Computed values

We ran MACE-MPA-0+D3(BJ) (machine-learned potential) on monoclinic HfGeO4 (hafnium germanate) (space group P2_1/c, monoclinic) and found that its K_0 is 194 GPa. When HfGeO4 (I41/a) is measured, the bulk modulus is 242 GPa (high-pressure angle-dispersive powder X-ray diffraction).
We ran DFT (PBEsol) on the (1 1 0) facet of cubic Cu (copper) (space group Fm-3m, cubic) (slab thickness = 6.3 Å) and found that its E_surf is 1.88 J/m^2. As measured, Cu (Fm-3m) has a mean surface energy of 1.725 J/m² (crystal-vapour).
We ran r2SCAN meta-GGA on trigonal PtPdTe4 (space group P-3m1, trigonal) and found that its electronic DOS in a window of about ±0.4 eV centered on the Fermi energy is 0.408 states/eV per atom.
When a neutral native carbon interstitial (C_i) in rhombohedral TiVC2 (space group R-3m, rhombohedral) (pure-element reservoirs, 28-atom supercell) is calculated with DFT (PBE), the E_form is 3.00 eV.
We ran r2SCAN meta-GGA on trigonal ordered Ga0.75Al0.25As (space group P3m1, trigonal) and found that its unit cell dimension a is 3.997 Å, its lattice parameter c is 13.17 Å, its density is 4.881 g/cm³, its average nearest-neighbor distance is 2.452 Å and its shortest interatomic contact is 2.449 Å.
When the neutral sulfur vacancy (VS) in hexagonal CsLiSO4 (caesium lithium sulphate) (space group P6_3, hexagonal) (calculated in a cell of 28 atoms) is calculated with PBE0@PBE, the calculated ε(lowest unoccupied) − ε(highest occupied) is 3.590 eV, the cell spin magnetic moment is 6 μB and the highest spin magnetic moment among all atomic sites is 0.930 μB.
We ran LAK on Cu3RhCo2Al6 (space group Cmmm) (remark: doubtful: it includes the strain energy of another functional's geometry) and found that its E_f is -0.43 eV per atom.
We ran SevenNet-0 (machine-learned potential) on As substituting for Se in WMoSe2Te2 (space group P-6m2) (1 in 8) (remark: doubtful: it includes the strain energy of another functional's geometry) and found that its substitutional energy is 0.85 eV.
When the neutral cadmium vacancy (VCd) in cubic Cd2SnO4 (cadmium orthostannate) (space group Fd-3m, cubic) (pure-element reservoirs, 28-atom supercell) is calculated with MACE-MPA-0+D3(BJ) (machine-learned potential), the E_form is 4.74 eV.
We ran PET-MAD-S 1.6 (machine-learned potential) on the neutral calcium vacancy (VCa) in tetragonal CaZrPt6B (space group P4mm, tetragonal) (pure-element reservoirs, 36-atom supercell) and found that its E_form is 4.00 eV.
We ran PET-MAD-S 1.6 (machine-learned potential) on monoclinic WMoC (space group P2_1/c, monoclinic) and found that its K_0 is 296 GPa.
When the neutral tungsten vacancy (VW) in hexagonal ordered Mo0.5W0.5S2 (space group P-6m2, hexagonal) (pure-element reservoirs, 24-atom supercell) is calculated with r2SCAN+D3(BJ), the E_form is 6.60 eV.
When the (1 1 0) facet of tetragonal Ag3Br2I (space group I4/mmm, tetragonal) (slab thickness = 11.6 Å) is calculated with PET-MAD-S 1.6 (machine-learned potential), the E_surf is 0.14 J/m^2.
We ran DFT (PBE) on a neutral Ta vacancy (site 1 of 2) in MgHfTa2O8 (space group C2) (24-atom cell) (remark: doubtful) and found that its highest spin magnetic moment among all atomic sites is 0.937 μB.
When a neutral F interstitial in wurtzite GaN (space group P63mc) (36-atom cell) is calculated with DFT (PBEsol), the calculated largest spacing between adjacent energy levels near the Fermi level is 1.989 eV and the calculated ε(lowest unoccupied) − ε(highest occupied) is 0.000 eV. As measured, undoped GaN (P63mc) has a band gap of 3.39 eV (300 K).
When In substituting for Sn in SnGe6C (space group P3m1) (1 in 4) is calculated with PET-OMAD-S (machine-learned potential), the substitutional energy is -0.02 eV.
When tetragonal MgSn3O4 (space group I4mm, tetragonal) is calculated with PBE+D3(BJ), the E_f is -1.57 eV per atom.
When a neutral C interstitial in Nb2AlC MAX phase (space group P63/mmc) (32-atom cell) is calculated with DFT (PBE), the maximum atomic displacement in the host lattice is 0.178 Å.
When a neutral hafnium-on-tin antisite defect (HfSn) (next to 6 S) in trigonal HfSn2S5Se (space group P3m1, trigonal) (pure-element reservoirs, 36-atom supercell) is calculated with PBE+D3(BJ), the E_form is -2.84 eV.
We ran DFT (PBEsol) on the (110) surface of Rh (space group Fm-3m) (8.0 Å film) and found that its electronic DOS in a window of about ±0.2 eV centered on the Fermi energy is 1.604 states/eV per atom.
We ran DFT-LDA on the (11-20) surface of Ga4AlP5 (space group R3m) (3.8 Å film) and found that its calculated VBM–CBM gap is 1.84 eV.
We ran DFT-LDA on monoclinic BaSrCa4F12 (space group C2/m, monoclinic) and found that its enthalpy of mixing ΔH_mix from the Immm end members BaCa2F6 and SrCa2F6 is 2.578 meV per atom.
We ran optB86b-vdW on orthorhombic TaMo3S8 (space group Pmm2, orthorhombic) and found that its electronic DOS in a window of about ±0.4 eV centered on the Fermi energy is 0.226 states/eV per atom.
We ran DFT-LDA on a (10-10) surface slab of ZrN (zirconium mononitride) (roughly 8 Å in thickness, outermost Zr sites occupied by Nb) and found that its electronic DOS in a window of about ±0.2 eV centered on the Fermi energy is 0.429 states/eV per atom.